Calculated properties

Within PBEsol, body-centered orthorhombic beryllium dihydride is found to have a theoretical least direct gap of 4.87 eV.
Within r²SCAN0, tetragonal CsAuBr3 perovskite (space group I4/mmm) is found to have a theoretical least direct gap of 2.17 eV. Experimentally, it has an optical gap of 1.6 eV (distorted perovskite, optical reflectivity).
Within B3LYP, Sr4V2O4(Se2O5)(SeO3)4 (space group #43) (based on the r2SCAN crystal structure) is found to have a theoretical least direct gap of 4.45 eV. Experimentally, Sr4V2O4(Se2O5)(SeO3)4 (Fdd2) has a band gap of 2.66 eV (powder, UV-vis diffuse reflectance).
GdCd4O(BO3)3 (space group Cm) was studied in HSEsol, where its theoretical least direct gap equals 3.77 eV.
PbB4O7 (lead tetraborate) (space group #31) was studied in PBEsol, where its theoretical least direct gap equals 4.83 eV.
Within HSE06, GaSb (gallium(III) antimonide) is found to have a theoretical least direct gap of 0.74 eV. In the lab, it shows a band gap of 0.8 eV (80 K, optical absorption edge).
Within revPBE+D3, GaP (gallium(III) phosphide) is found to have a theoretical least direct gap of 2.06 eV. Experimentally, it has a smallest direct gap of 2.88 eV (0 K, optical absorption).
Within HSE06 with spin-orbit coupling, CdSc2S4 thiospinel (based on the r2SCAN crystal structure) is found to have a theoretical least direct gap of 1.94 eV. As measured, CdSc2S4 (Fd-3m) has a band gap of 2.3 eV (spinel).
CrCl3 (space group C2/m) was studied in PBEsol, where its theoretical least direct gap equals 1.72 eV. In experiments on it, the optical gap is 3.1 eV (monoclinic layered, optical transmission).
Within PBE0, Cs2Ag2TiS4 (space group P42/mcm) is found to have a theoretical least direct gap of 3.70 eV.
Na2Ga2GeS6 (space group #43) was studied in vdW-DF-cx, where its theoretical least direct gap equals 2.68 eV. Experiment gives it a band gap of 3.29 eV (orthorhombic).
B1 calcium monotelluride (cell and ions relaxed in r2SCAN+rVV10) was studied in PBE0, where its theoretical least direct gap equals 4.19 eV.